compound & symmetry & case & functional & remark & highest zone-center phonon frequency [cm-1] & lab value \\
\hline
O6Pb2ScTa & Amm2 & +0.5% uniaxial strain along [001] & DFT (PBEsol) & without LO-TO splitting & 743 & unstrained O6Pb2ScTa (Fm-3m): highest zone-centre phonon 830 cm⁻¹ (Raman scattering) \\
MoRuSi & F-43m & - & PET-OMat-S (machine-learned potential) & without LO-TO splitting & 306 & - \\
Cd3Se4Zn & Cmmm & - & AM05 & without LO-TO splitting & 223 & - \\
ZrGeO4 (zirconium germanate) & P21 & - & rigid-ion Morse (force field) & doubtful: it relaxed to a cell whose proportions differ from the given one's by over 8%; without LO-TO splitting & 922 & ZrGeO4 (I41/a): highest zone-centre phonon 802 cm⁻¹ (powder, Raman spectroscopy) \\
MoNbSi6Ti & P2 & - & PET-OMAD-S (machine-learned potential) & without LO-TO splitting & 397 & - \\
PtSe & - & 2D form & SevenNet-0 (machine-learned potential) & without LO-TO splitting & 208 & - \\
HfTi4Al2N7 & R3m & - & MACE-MPA-0 (machine-learned potential) & without LO-TO splitting & 705 & - \\
BiSbTe3 & - & 2D form, +0.5% biaxial strain in its plane & DFT (PBEsol) & without LO-TO splitting & 169 & - \\